* Al₂NiRu in P4/mmm, uniaxial strain ∥ [001]: +1.6%: RPBE volume per atom 13.3 Å³/atom
* fluorite MgF2 in Fm-3m: PBE+D3 volume per atom 10.3 Å³/atom; vs lab value: MgF2 (P42/mnm): volume 10.73 Å³/atom (diffraction)
* AlB2-type B₂Sc in P6/mmm, uniaxial strain ∥ [11̄00]: -1.5%: MACE-MPA-0 (machine-learned potential) volume per atom 9.9 Å³/atom; vs lab value: unstrained B2Sc (P6/mmm): volume 10.08 Å³/atom (diffraction)
* CuAu-I ordered As₂GaIn: DFT-PBE volume per atom 26.6 Å³/atom